Calculated properties

Cr4CuTe8 (F-43m, #216) | PBEsol | V/N 24 Å3/atom
1T-TiS2 | GFN1-xTB (tight binding) (remark: doubtful: it relaxed to a cell whose proportions differ from the given one's by over 8%) | V/N 17 Å3/atom [measured: volume 18.96 Å³/atom (diffraction)]
In4GaTe5 (Immm) | PBEsol | V/N 28 Å3/atom
Cu4As (I4/m) | PBEsol | V/N 12 Å3/atom